Au4CuMg2Sn (R-3m, rhombohedral) by r2SCAN => volume per atom 17.6 Å^3/atom
HfMoN2 (100) (Pnma, orthorhombic), 10.9 Å film by r2SCAN => surface energy σ 3.22 J/m^2
CuS3ScSn (P21/m, monoclinic), Pb_Cu defect, 1 in 6 by r2SCAN+rVV10+SOC (remark: doubtful: it includes the strain energy of another functional's geometry) => substitution energy E_sub 1.97 eV
orthorhombic AgCNS (Pnnm), Ge substituting for S, 1 in 8 by B3LYP => calculated largest energy gap near the Fermi level 1.300 eV; vs measured: AgCNS (C2/c): band gap = 3.4 eV (powder, nanostructure, diffuse reflectance)
Zr3TiAs4 (P3m1), (11-20) surface, 7.5 Å film by PBEsol => surface energy σ 1.59 J/m^2
C5Mo4SiW2 (P3m1, trigonal), Ga_Si defect, 1 in 4 by PBEsol => average DOS within approximately ±0.4 eV of the Fermi level 0.365 states/eV per atom
lithium monoarsenide (P21/c, monoclinic), V_As^{×} defect (site 1 of 2), 32-atom cell, Li-rich by HSE06 (remark: doubtful: it includes the strain energy of another functional's geometry) => defect formation energy 0.21 eV
IrGe2 (Fm-3m), neutral Ge vacancy, 24-atom cell by HSEsol => average DOS within approximately ±0.4 eV of the Fermi level 0.409 states/eV per atom
Mo2S5Te3W2 (Pm, monoclinic), Bi_Te defect (site 1 of 3), 1 in 6 by r2SCAN+D3(BJ) => a 5.705 angstrom, b 3.282 angstrom, unit cell dimension c 13.14 angstrom, mean dopant–neighbour distance over the 3 closest atoms 2.896 angstrom, atomic volume change ΔΩ/Ω_0 -0.059 %
A15 GeMo3, Y_Mo defect, 1 in 24 by PBEsol => average DOS within approximately ±0.4 eV of the Fermi level 0.497 states/eV per atom
Ag2Au5Zn5 (C2/m, monoclinic), Zn_Au^{×} defect (next to 2 Ag, 3 Au and 7 Zn), 36-atom cell, from the pure elements by HSE06 (remark: doubtful: it includes the strain energy of another functional's geometry) => defect formation energy 0.33 eV
Ag2As2BaCa (P-3m1, trigonal), Zn_Ag defect, 25% Zn by r2SCAN => a 4.528 angstrom, unit cell dimension c 8.383 angstrom, mean dopant–neighbour distance over the 3 closest atoms 2.616 angstrom, atomic volume change ΔΩ/Ω_0 -0.187 %
Sc6TeO12 (R-3) by PBEsol => volume per atom 11.2 Å^3/atom
β-ZrSi (Cmcm), Bi substituting for Si, 1 in 12 by HSE06 => average DOS within approximately ±0.4 eV of the Fermi level 0.328 states/eV per atom
Cu3NbSe3Te (R3m, rhombohedral), V_Se^{×} defect, 32-atom cell by r2SCAN => avg. 1NN radial relaxation around the defect (+ outward, − inward) -0.060 angstrom, largest host-atom relaxation distance 0.139 angstrom
As2Ga5P3 (Cm, monoclinic) by r2SCAN => hole effective mass (harmonic mean over directions) 0.216 m0
Al5Co2 (11-20) (R-3m, rhombohedral), 5.5 Å film by PBEsol => mean nearest-neighbor separation 2.488 angstrom, z_max − z_min of the slab's atomic positions 4.407 angstrom, minimum distance between any two atoms 2.327 angstrom
Br2CdFTl (P21/m, monoclinic), 2D sheet, 2 layers by rev-vdW-DF2 => calculated bandgap 3.06 eV
KPtRbTe2 (Imm2, orthorhombic) by PBEsol => B_0 25 GPa
CuOSc3 (110) (Cmcm, orthorhombic), 12.5 Å film by PBEsol => surface energy σ 1.54 J/m^2
Y2PdGe2 (P4/mbm) by PBEsol => lowest optical phonon frequency at Γ (imaginary shown as negative) 65.84 1/cm
HfIn2Mg2Zr3 (Fmmm, orthorhombic) by MS0 (remark: doubtful: it includes the strain energy of another functional's geometry) => formation energy per atom -0.23 eV per atom
Ga2LaPdRh (I-4m2, tetragonal), Ge_Ga defect, 1 in 10 by r2SCAN+SOC (remark: doubtful: it includes the strain energy of another functional's geometry) => substitution energy E_sub -0.11 eV
Pd4PtRh (001) (C2/m, monoclinic), 8.4 Å film by HSE12 (remark: doubtful: it includes the strain energy of another functional's geometry) => surface energy σ 1.58 J/m^2
Pb2SeSnTe2 (11-20) (P3m1, trigonal), 4.4 Å film by HSE06 => ionization potential (IP) 5.07 eV
Ge3MoNi2 (Pmc21, orthorhombic) by r2SCAN => a 3.521 angstrom, b 8.907 angstrom, unit cell dimension c 5.369 angstrom, mass per unit volume 8.506 g/cm3, mean nearest-neighbor separation 2.366 angstrom, minimum distance between any two atoms 2.329 angstrom
dinickel boride (I4/mcm, tetragonal), Fe_Ni defect, 1 in 16 by PBEsol => average DOS within approximately ±0.4 eV of the Fermi level 0.675 states/eV per atom, spin polarization around the Fermi energy -7.65 %, total spin magnetic moment of the cell 2.106 Bohr magnetons, largest local spin magnetic moment μ_spin 1.568 Bohr magnetons
uranium diantimonide (P4/nmm, tetragonal), Pb_Sb defect (8-fold site), 1 in 16 by PBEsol => a 4.265 angstrom, unit cell dimension c 8.507 angstrom, mean dopant–neighbour distance over the 8 closest atoms 3.147 angstrom, atomic volume change ΔΩ/Ω_0 0.509 %
Al6As6BiIn2Sb (Cm, monoclinic) by PBEsol+D3 (remark: doubtful: it includes the strain energy of another functional's geometry) => formation energy per atom -0.23 eV per atom
S5Te3W4 (Cm, monoclinic) by r2SCAN+rVV10 => B_0 49 GPa
AlIn5P6 (R3, rhombohedral) by HSE06 => mass per unit volume 4.412 g/cm3, mean nearest-neighbor separation 2.473 angstrom, a 7.119 angstrom, unit cell dimension c 20.24 angstrom, avg. distance from P to its 4 NNs 2.523 angstrom
Fe3Ga2 (R-3m, rhombohedral) by PBEsol => single-crystal elastic constant C13 89.78 GPa, single-crystal elastic constant C33 287.7 GPa, single-crystal elastic constant C44 53.99 GPa, largest local spin magnetic moment μ_spin 2.258 Bohr magnetons, ν_VRH 0.337, longitudinal sound speed in the polycrystalline material 5.376 km/s